Calculated properties

When unstrained Ge (Fd-3m) is measured, the volume is 22.64 Å³/atom (298 K, diffraction).
Task: estimate the GFN1-xTB (tight binding) result for hexagonal-diamond Ge (P63/mmc) (-2.25% uniaxial strain along [11-20]).
Answer: volume 24.1 A^3/atom

Q: What does DFT (PBEsol) give for In₂BP₃ (P3m1)?
A: The volume is 20.6 A^3/atom.

Task: estimate the DFT (PBEsol) result for GeSi₂O₆ (C222) (under an applied pressure of 3 GPa).
Answer: volume 14.3 A^3/atom

Q: What does DFT (PBE) give for CuInSnO₄ (copper indium tin oxide) (Pmc2₁)?
A: The volume is 13.1 A^3/atom.